Computed values

We ran GGA-PBEsol on CuGa4AlTe8 [P-42m] (+1.5% uniaxial strain along [001]) and found that its median optical transition energy is 3.096 eV, its ΔE vs. the undeformed cell is 0.758 meV/atom and its uniaxial stress (+ tensile, − compressive) is 0.574 GPa.
When the Au-Ni compound Au₃Ni₅ [I4̄m2, #119] is calculated with MACE-MPA-0 (machine-learned potential), the formation enthalpy is 0.12 eV/atom.
We ran GGA-PBEsol on sodium lithium rhodium selenide (NaLi₂Rh₃Se₆) [R3̄, #148] (lattice fixed to that of NaLi₂Rh₃S₆) and found that its hole effective mass (harmonic mean over directions) is 1.234 m_e.
We ran r²SCAN on ordered Ge₆.₅Si₀.₅C [Cm, #8] (uniaxial [001] strain of -1%) and found that its volume is 19.4 Å³/atom.
When KLiCrO4 [I-4] (-1% biaxial strain in the (001) plane) is calculated with r²SCAN, the volume is 17.4 Å³/atom. Experiment gives unstrained KLiCrO4 (Pna21) a volume of 15.01 Å³/atom (diffraction).
When Ag7Au [C2/m] is calculated with GGA-PBEsol, the formation enthalpy is -0.02 eV/atom.
We ran PET-OMAD-S+D3(BJ) (machine-learned potential) on ordered HfSnS₃.₅Se₀.₅ [P3m1, #156] and found that its formation enthalpy is -1.12 eV/atom.
We ran r2SCAN+D3(BJ) on C₃H₁₂InN [R3m, #160] (at 3 GPa) (remark: doubtful) and found that its electron effective mass is 2.13 m_e.
When Ir6NiRu [Cmmm] (+2.4% biaxial strain in the (001) plane, other dimensions held) is calculated with GGA-PBEsol, the ΔE vs. the undeformed cell is 39.48 meV/atom and the average of the two in-plane principal stresses (tension taken as positive) is 18.35 GPa.
We ran MACE-MPA-0 (machine-learned potential) on the Ti-Ta compound Ti₂Ta₅ [R3̄m, #166] and found that its softest optical mode frequency at q = 0 (negative if unstable) is 38.74 cm-1.
When the Sc-Cu-Cd compound ScCu₄Cd [F4̄3m, #216] is calculated with HSE, the softest optical mode frequency at q = 0 (negative if unstable) is 103.8 cm-1.
When BCdH₅ [C2/c, #15] ((001)-plane biaxial strain: -1%) is calculated with DD-PBE0, the calculated Eg is 4.27 eV.
We ran r²SCAN on Nb4W2CoNi [R-3m] and found that its magnetization M is 0.33 μB per atom.
When LaYSbBi [R3m] (-2% uniaxial strain along [11-20]) is calculated with WC, the density of states within about 0.2 eV of the Fermi energy is 0.162 states/eV per atom and the mean magnitude of the group velocity on the Fermi surface is 6.006 10⁵ m/s.
We ran DFT-LDA on BaBiLiSSe₂ [Cmcm, #63] and found that its calculated Eg^dir is 1.547 eV.
When L12 Rh₃V (+2.4% biaxial strain in (111), no Poisson relaxation) is calculated with HSE, the calculated Eg is 0.00 eV.
When calcium silver tin arsenide (Ca₃Ag₂Sn₂As₄) [P3̄m1, #164] ((0001)-plane biaxial strain: -0.5%) is calculated with rev-vdW-DF2, the density of states within about 0.4 eV of the Fermi energy is 0.161 states/eV per atom, the ΔE vs. the undeformed cell is 0.643 meV/atom and the average of the two in-plane principal stresses (tension taken as positive) is -0.706 GPa.
When PtNi3 [I4/mmm] is calculated with GGA-PBEsol, the bulk modulus B0 is 240 GPa.
We ran GGA-PBEsol on the Ru-Cu-Al compound RuCu₃Al₃ [R3m, #160] (uniaxial [112̄0] strain of +2%) and found that its volume is 13.3 Å³/atom.
When C18H12P4 [P-1] is calculated with r2SCAN+D4+SOC, the electron effective mass is 1.17 m_e.
We ran GGA-PBEsol on titanium rhodium cobalt germanide (TiRhCoGe) [R3m, #160] and found that its volume is 13.1 Å³/atom.
When the Au-Co-Sn compound Au₂CoSn [F4̄3m, #216] is calculated with r²SCAN (remark: doubtful), the formation enthalpy is 0.17 eV/atom.
We ran r2SCAN+rVV10 on zirconium molybdenum oxide (ZrMo₂O₈) [P3̄m1, #164] (uniaxial [112̄0] strain of -1%) and found that its calculated Eg is 3.50 eV.
We ran BEEF-vdW on VSn4S10 [P-3m1] and found that its density of states within about 0.4 eV of the Fermi energy is 0.221 states/eV per atom, its spin polarization P close to the Fermi level is 82.55 % and its maximum local spin moment is 1.413 μB.